Na₄SiGeS₅O [No. 8] by SevenNet-l3i5 (machine-learned potential) → formation energy -1.13 eV atom⁻¹
Li₂SiMoTe₆ [No. 8], Se-on-Te substitution (site 2 of 5), 1 in 18 by LDA (remark: doubtful: it includes the strain energy of another functional's geometry) → ΔE_sub -0.65 eV
Ca3MgO4 [Pm-3m] by GGA-PBEsol (remark: doubtful: the cell and its end members may not have kept one structure) → mixing energy relative to CaO and MgO in the Fm3̄m structure 98.14 meV/atom
L10 AgAu [No. 123] by RPBE → density of states within about 0.2 eV of the Fermi energy 0.257 states/eV per atom, average Fermi velocity 11.26 10⁵ m/s
Ti2VFe3 [P-3m1] by GGA-PBEsol → formation energy -0.36 eV atom⁻¹
YAs, (001) film, about 12 Å thick, with Lu for the outermost Y by HSE → work function φ 4.24 eV
Sb2STe2 [R3m], sheet, 2 layers by PBE+D3(BJ) → nearest-neighbor distance averaged over all atoms 2.894 Å, vertical distance between the top and bottom atoms 16.82 Å, mean interlayer distance 9.690 Å
InAlS3 [Cm] by PBE+D3(BJ) → V/N 20.7 Å^3/atom
CGeSi₁₄ [No. 115], neutral Li at an interstitial site, 32-atom cell by GGA-PBEsol → maximum change in position of a host atom 0.126 Å
Cr₂AsSb [No. 31], (1 0 0) surface, 3.6 Å film by LDA → computed E_gap 0.00 eV
cubic aluminium nitride [No. 216] by GGA-PBE → static k value 8.6; vs lab value: AlN (F-43m): static permittivity = 8.07 (film, from the ellipsometric dielectric function)
Sn2SiGeO8 [Immm], neutral Sn vacancy, 24-atom cell, from the pure elements by GGA-PBE (remark: doubtful) → formation energy E_f 10.13 eV
tetragonal LaVO4 [I41/amd] by LDA → V/N 14.6 Å^3/atom; vs lab value: LaVO4 (P21/c): volume = 13.91 Å³/atom (diffraction)
ThS [Fm-3m], (110) surface, 8.0 Å film by r²SCAN+SOC (remark: doubtful: it includes the strain energy of another functional's geometry) → specific surface energy 1.34 J/m^2
GaAl₃Sb₄ [No. 160], (112̄0) surface, 6.6 Å film by GGA-PBE → electron affinity 4.76 eV
WMoTe₄, free-standing 2D crystal by LAK → ionization energy 4.74 eV
CuAl2-type Ta₂Ni [No. 140] by GGA-PBE → density of states within about 0.4 eV of the Fermi energy 0.933 states/eV per atom
lithium gallium ditelluride (LiGaTe₂) [No. 160] by PBE+D3(BJ) → computed occupied-unoccupied gap 0.000 eV
BeSnAs₂ [No. 160] by PET-MAD-S 1.6 (machine-learned potential) → V/N 22.5 Å^3/atom
VSnSe₄ [No. 12], free-standing 2D crystal, 1 layer by r²SCAN (remark: doubtful) → spin polarization near EF 63.68 %
wurtzite InSb [P63mc] by PET-OMat-S (machine-learned potential) → V/N 36.5 Å^3/atom; vs lab value: InSb (F-43m): volume = 33.85 Å³/atom (diffraction)
Mo₂SeTe₃ [No. 31], free-standing 2D crystal, 2 layers by rev-vdW-DF2 → computed direct gap Eg,dir 0.895 eV
Ti₃CoNi₄Si₄ [No. 6], neutral missing Ni atom (site 4 of 4), 24-atom cell by r²SCAN → density of states within about 0.4 eV of the Fermi energy 0.729 states/eV per atom
Te8Se [C2], (100) surface, 11.1 Å film by LDA → electron affinity 4.44 eV
HfSSe [No. 160], free-standing 2D crystal, 1 layer by PBE+D3(BJ) (remark: doubtful) → ionization energy 6.53 eV
GdYN2 [P4/mmm], (110) surface, 7.3 Å film by MACE-MPA-0 (machine-learned potential) → specific surface energy 1.08 J/m^2
half-Heusler HfNiSi, (1 1 0) surface, 8.1 Å film by GGA-PBEsol (remark: doubtful: the gap is so narrow that the bands may be crossed or inverted) → computed E_gap 0.10 eV
In₄P₃Sb [No. 156], neutral missing In atom (site 3 of 4), 32-atom cell by r²SCAN (remark: doubtful: the moment doesn't fit the electron count, so bands are partly filled on this k-mesh) → net magnetic moment of the simulation cell (spin only) 1.22 μ_B, maximum local spin moment 0.430 μ_B
anti-NiAs-type niobium(III) nitride, neutral missing Nb atom, 36-atom cell by GGA-PBEsol → density of states within about 0.4 eV of the Fermi energy 0.265 states/eV per atom
AgInGe₂O₆ [No. 148], (112̄0) surface, 7.8 Å film by GGA-PBEsol → nearest-neighbor distance averaged over all atoms 1.874 Å, slab thickness between the outermost nuclei 7.538 Å, shortest nearest-neighbor distance 1.723 Å
β-brass (CuZn), (1 1 0) surface, 6.3 Å film by GGA-PBE → work function φ 4.64 eV
Ni₄GeSi₃ [No. 38] by PET-OMat-S (machine-learned potential) → Voigt–Reuss–Hill shear modulus 51.79 GPa, isotropic Young's modulus in the Voigt–Reuss–Hill (VRH) scheme 140.3 GPa, ν (Hill average) 0.354